{"formula": "Al1 Ga2 P3", "sg": "P3m1, no. 156", "case": "+1% uniaxial strain parallel to [0001]", "xc": "GFN1-xTB (tight binding)", "cell volume per atom [A^3/atom]": 22}
{"formula": "ReSTe", "sg": "R3m", "measured": "ReSTe (F-43m): volume 21.19 Å³/atom (diffraction)", "xc": "LDA", "cell volume per atom [A^3/atom]": 20}
{"formula": "Ag1 Mo3", "sg": "R-3m, no. 166", "xc": "PET-OMat-S (machine-learned potential)", "cell volume per atom [A^3/atom]": 16}
{"formula": "B1 Ga1 In2 P4", "sg": "Pm, no. 6", "xc": "PBEsol", "cell volume per atom [A^3/atom]": 20}